CaGa4O7 (C2/c): theory against experiment

Volume: calculated: MACE-MPA-0 (machine-learned potential) 14.07 Å³/atom; SevenNet-0 (machine-learned potential) 14.04 Å³/atom; MACE-MPA-0+D3(BJ) (machine-learned potential) 13.76 Å³/atom; r2SCAN meta-GGA 13.53 Å³/atom; PET-OMat-S+D3(BJ) (machine-learned potential) 13.78 Å³/atom; PET-MAD-S 1.6 (machine-learned potential) 13.55 Å³/atom; GFN1-xTB (tight binding) 13.26 Å³/atom; DFT (PBE) 14.03 Å³/atom; DFT (PBEsol) 13.55 Å³/atom; r2SCAN0 13.33 Å³/atom; r2SCANh 13.45 Å³/atom; r2SCAN+rVV10 13.41 Å³/atom; HSE06 hybrid DFT 13.61 Å³/atom; PET-OMAD-S+D3(BJ) (machine-learned potential) 13.3 Å³/atom | expt.: 13.36 Å³/atom (diffraction)